DFT (LDA) gives In3GaP3As (Pm) a theoretical lowest direct bandgap of 0.208 eV. rSCAN predicts that VMnAl2 (F-43m, no. 216) (-3% uniaxial strain along [110], other dimensions held) has a theoretical band-gap energy of 0.3 eV. LDA+U predicts that ilmenite-type ZnGeO3 (R-3) (+1.2% biaxial strain in the (0001) plane) has a theoretical lowest direct bandgap of 2.659 eV. DFT (PBEsol) predicts that ordered Sc0.5In0.25Al0.25N (R-3m, no. 166) has a volume per atom of 11 A^3/atom. PET-OMAD-S (machine-learned potential) gives CdGa2Se2Te2 (C2, no. 5) a volume per atom of 28 A^3/atom. DFT (r2SCAN) gives ScSnTe (P4/nmm, no. 129) (at 1 GPa) a volumetric change of -1.567 %. PET-MAD-S 1.6 (machine-learned potential) gives RaPdF6 (R-3m) a minimum optical phonon frequency ω_min at the Γ point (imaginary modes negative) of -69.36 cm-1. DFT (r2SCAN) gives Na2LiO3 (Cm, no. 8) a minimum optical phonon frequency ω_min at the Γ point (imaginary modes negative) of 84.09 cm-1, a mean clamped-ion dielectric constant of 2.393 and a polarization-averaged long-wavelength refractive index of 1.547. DFT (PBEsol) gives Ti2Ag4Ni2B (I4/mmm, no. 139) (on the lattice of Ti2Rh4Ni2B) a total magnetic moment per atom of 0.3 μ_B/atom. DFT (PBEsol) gives MgGa2 (R32, no. 155) a formation enthalpy of -0.1 eV/atom. When MgGa2 (phase not stated) is measured, the formation enthalpy is -34.2 kJ/mol (referred to solid Mg and solid Ga). hybrid DFT (HSE06) predicts that Al4BP5 (R3m) (on the lattice of Al4BAs5) has a theoretical band-gap energy of 1.5 eV. hybrid DFT (HSE06) gives Cs2Pd2CoS4 (Fmmm, no. 69) a formation enthalpy of -0.9 eV/atom. hybrid DFT (HSE06) predicts that Cr3N (P6322, no. 182) (-4.5% biaxial strain in the (0001) plane) has a theoretical band-gap energy of 0.0 eV. RPA@r²SCAN gives CsRb2I3 (P-3m1, no. 164) a formation enthalpy of -1.9 eV/atom. DFT (r2SCAN) gives Cs2KZrOCl5 (I4mm, no. 107) a volume per atom of 31 A^3/atom. hybrid DFT (HSE06) gives CaNbNO2 (P4mm, no. 99) a volume per atom of 14 A^3/atom. HISS gives ZrNi5 (Cmmm, no. 65) (-0.8% uniaxial strain along [010]) an average DOS within approximately ±0.2 eV of the Fermi level of 0.292 states/eV per atom, a strain-induced change in total energy of 0.330 meV per atom and a uniaxial normal stress (compression negative) of -1.093 GPa. DFT (PBEsol) predicts that ScHfTaO6 (P42nm, no. 102) has a B_0 of 213 GPa. rVV10 gives Nb2HgCl6 (C2/m) (remark: without LO-TO splitting) a highest-frequency Γ mode without LO–TO splitting of 357 cm-1. B3LYP predicts that KTlH2F4 (I422) has a theoretical lowest direct bandgap of 6.918 eV, a polycrystalline shear modulus in the Voigt-Reuss-Hill approximation of 8.92 GPa, a Young's modulus (Voigt–Reuss–Hill average) of 23.87 GPa, an elastic modulus C11 of 36.54 GPa, an elastic modulus C12 of 24.38 GPa and an elastic modulus C13 of 13.87 GPa. TASK gives Mg2Hg5S7 (R3m, no. 160) a theoretical lowest direct bandgap of 0.996 eV. DFT (r2SCAN) predicts that TiRhGe (P-62m) has a volume per atom of 15 A^3/atom. DFT (PBEsol) gives ZrNi2Si2 (I4/mmm, no. 139) (at 10 GPa) (remark: without LO-TO splitting) a highest-frequency Γ mode without LO–TO splitting of 546 cm-1. DFT (r2SCAN) predicts that CuGaTeS (Cc) has a harmonic mean of the directional hole effective masses of 0.288 m_e, a maximum zone-centre vibrational frequency of the computational cell of 319.7 cm-1 and an alloy formation enthalpy from the I-42d parent compounds CuGaS2 and CuGaTe2 of 39.88 meV per atom. hybrid DFT (HSE06) gives wurtzite-derived Mg2PN3 (+1% uniaxial strain along [001], other dimensions held) a theoretical band-gap energy of 5.0 eV. Experiment gives unstrained Mg2PN3 (Cmc21) a band gap of 5.0 eV (powder, diffuse reflectance). HISS+SOC predicts that La2PdNiSb2 (P-6m2, no. 187) has an average DOS within approximately ±0.2 eV of the Fermi level of 0.287 states/eV per atom. DFT (r2SCAN) predicts that LaYO3 (P3m1, no. 156) (-0.75% biaxial strain in the (0001) plane) has a minimum optical phonon frequency ω_min at the Γ point (imaginary modes negative) of 119.2 cm-1, a lattice thermal conductivity (κ_xx + κ_yy + κ_zz)/3 at 300 K of 4.970 W m-1 K-1, a phonon thermal conductivity perpendicular to the c-axis at 300 K of 4.953 W m-1 K-1, a κ_L along the c axis at 300 K of 5.003 W m-1 K-1 and an orientation-averaged phonon thermal conductivity at 300 K for isotopically pure material of 4.971 W m-1 K-1. GLLB-SC gives TiOsTe (F-43m, no. 216) a theoretical lowest direct bandgap of 0.739 eV. DFT (PBEsol) predicts that AuGaSnS4 (I-4, no. 82) has an elastic modulus C13 of 32.38 GPa, an elastic modulus C33 of 58.39 GPa, an elastic modulus C44 of 18.75 GPa, a VRH Poisson's ratio of 0.312, a longitudinal acoustic velocity (polycrystalline average) of 3.276 km/s and a transverse wave speed c_T in a polycrystalline solid of 1.711 km/s. TASK gives In2AlN3 (P63mc, no. 186) a theoretical band-gap energy of 1.4 eV. DFT (PBEsol) gives Rb2GeF4Br2 (I4/mmm) an ε(0) of 5. DFT (r2SCAN) gives tetragonal scheelite LuNbO4 (+0.5% biaxial strain in the (001) plane) a theoretical lowest direct bandgap of 4.289 eV.